First-principles data

When orthorhombic Li₂VSe₂ (Fmm2) (+2% biaxial strain in the (001) plane, other dimensions held) is calculated with DFT-PBEsol, the calculated energy band gap is 0.00 eV.
We ran SevenNet-l3i5 (machine-learned potential) on orthorhombic InAlPSb (Pmm2) (remark: without LO-TO splitting) and found that its top zone-centre optical mode is 365 cm^-1.
We ran DFT-PBE on SrTiO3 (Cmcm) (on the lattice of SrHfO3) and found that its avg. NN distance rNN is 2.226 Å and its mean distance between the titanium site and the 6 closest atoms is 2.060 Å.
We ran DFT (LDA) on monoclinic Cd₃ZnSe₄ (Pm) (+2.4% uniaxial strain along [100]) and found that its atomic volume is 26.2 Å³/atom.
When Tl2ClI (Amm2) is calculated with DFT (LDA), the enthalpy of formation is -0.97 eV atom⁻¹.
We ran DFT-PBEsol on AuFeOSe (Cmme) and found that its density of states N(E) averaged over approximately EF ± 0.4 eV is 0.711 states/eV per atom and its largest local magnetic moment (spin contribution) is 3.405 μ_B.
We ran DFT-r2SCAN on β-ZrNCl (-4.5% biaxial strain in the (0001) plane, other dimensions held) and found that its hole effective mass mh* harmonically averaged over directions is 0.696 m_e.
When orthorhombic PtPdSi₂ (Pmn2₁) (+1.6% biaxial strain in the (001) plane) is calculated with DFT (LDA), the atomic volume is 14.8 Å³/atom.
We ran PBE+D3(BJ) on trigonal In₃GaSe₄ (P3m1) and found that its lattice parameter a is 3.963 Å, its unit cell dimension c is 16.59 Å, its calculated density is 5.371 g/cc, its avg. NN distance rNN is 2.616 Å, its shortest In–neighbor distance in the first coordination shell is 2.627 Å and its maximum first-shell bond length around indium is 2.789 Å.
We ran LAK on cubic SiSn (Pm3̄m) (remark: doubtful: it includes the strain energy of another functional's geometry) and found that its E − E(P2/c) is 321.0 meV per atom.
When rhombohedral BaNi₂Mn₂O₈ (R3̄) is calculated with DFT-r2SCAN, the total magnetic moment per atom is 0.00 Bohr magnetons per atom.
When rhombohedral Li₂TaNbO₆ (R3̄) (-3% biaxial strain in the (11-20) plane) is calculated with DFT-PBE, the atomic volume is 10.4 Å³/atom.
We ran rev-vdW-DF2 on β-SnS (+1.6% uniaxial strain along [001], other dimensions held) and found that its lowest zone-centre optic mode frequency (negative when imaginary) is -85.11 cm^-1.
We ran PBE+U on tetragonal Li₂MnNb₂O₇ (I4/mmm) and found that its total magnetic moment per atom is 0.00 Bohr magnetons per atom.
We ran PET-MAD-S 1.6 (machine-learned potential) on monoclinic InCu₃O₂ (P2) (+2.4% uniaxial strain along [100]) and found that its atomic volume is 15.2 Å³/atom.
We ran MACE-MPA-0+D3(BJ) (machine-learned potential) on AlBN2 (P-6m2) (at 4 GPa) and found that its lowest zone-centre optic mode frequency (negative when imaginary) is -295.2 cm^-1.
When a two-dimensional crystal of SnBiSbTe₄ (+1% uniaxial strain in its plane, at right angles to a shortest lattice vector) is calculated with DFT-PBE, the calculated energy band gap is 0.67 eV.
We ran DFT-PBEsol on AgZn2InS4 (I-42m) and found that its atomic volume is 21.4 Å³/atom.
When triclinic KCuMnF₆ (P1̄) is calculated with PBE+U, the lattice parameter a is 6.854 Å, the unit-cell edge length b is 7.444 Å and the unit cell dimension c is 7.460 Å.
We ran DFT-r2SCAN on low quartz (SiO₂) and found that its second-order elastic constant C33 is 106.5 GPa, its second-order elastic constant C44 is 58.86 GPa, its polycrystalline Poisson's ratio ν (Hill average) is 0.084, its polycrystalline longitudinal sound velocity is 6.048 km/s, its vt (polycrystal) is 4.077 km/s and its elastic Debye temperature θD is 569.1 K. When it is measured, the C33 is 105.3 GPa (quartz, single crystal, 293 K), the C44 is 58.65 GPa (quartz, single crystal), the Poisson's ratio is 0.08 (α-quartz, isotropic average), the longitudinal speed of sound is 5970 m/s (quartz, mean over crystal orientations), the transverse speed of sound is 4.09 km/s (295 K, Voigt-Reuss-Hill average of measured elastic constants) and the Debye temperature is 567 K (from elastic constants, from Voigt-Reuss-Hill speeds of measured elastic constants).
When AlB2N3 (Cmc21) (at 4 GPa) is calculated with GLLB-SC, the me* is 0.89 m_e.
We ran PET-MAD-S 1.6+D3(BJ) (machine-learned potential) on rhombohedral Sb₂Te₃ (R3̄m) (-1.5% biaxial strain in the (0001) plane) and found that its E(ε) − E(0) is 2.968 meV per atom and its avg. in-plane stress (+ = tension) is -1.009 GPa.
When a two-dimensional crystal of TiS₂ is calculated with CHGNet 0.3.0 (machine-learned potential), the average two-dimensional elastic modulus E2D is 55.83 N/m.
When tetragonal CaZnZr₂O₆ (P4/mmm) is calculated with MACE-MPA-0 (machine-learned potential), the lowest zone-centre optic mode frequency (negative when imaginary) is -184.7 cm^-1.
When monoclinic SnGe₃O₈ (C2/m) is calculated with RPBE, the hole effective mass mh* harmonically averaged over directions is 1.360 m_e.
When rhombohedral Pb₃Mg₂S₄Se (R3m) is calculated with MACE-MPA-0 (machine-learned potential), the atomic volume is 24.0 Å³/atom.
We ran LAK on hexagonal Au₂AgSn (P6̄m2) (+2% biaxial strain in the (0001) plane) and found that its calculated energy band gap is 0.00 eV.
We ran DFT-PBEsol on orthorhombic Ga₂AlAs₂Sb (Imm2) and found that its atomic volume is 24.9 Å³/atom.
When SnSi3 (P-4m2) (+1.5% biaxial strain in the (001) plane) is calculated with GFN1-xTB (tight binding), the atomic volume is 24.4 Å³/atom.
We ran Stillinger-Weber (force field) on rhombohedral Cd₂Zn₂S₃Se (R3m) and found that its modulus of rigidity (Hill average) is 35.48 GPa, its Hill-averaged Young's modulus is 91.99 GPa, its second-order elastic constant C11 is 128.0 GPa, its second-order elastic constant C12 is 50.20 GPa, its second-order elastic constant C13 is 47.94 GPa and its second-order elastic constant C33 is 129.9 GPa.
We ran DFT-PBE on GeSi2N4 (Pm) (+1% biaxial strain in the (001) plane) and found that its atomic volume is 11.5 Å³/atom.
When monoclinic Li₃As₂SbO₆ (C2/m) is calculated with MACE-MPA-0 (machine-learned potential) (remark: without LO-TO splitting), the top zone-centre optical mode is 496 cm^-1.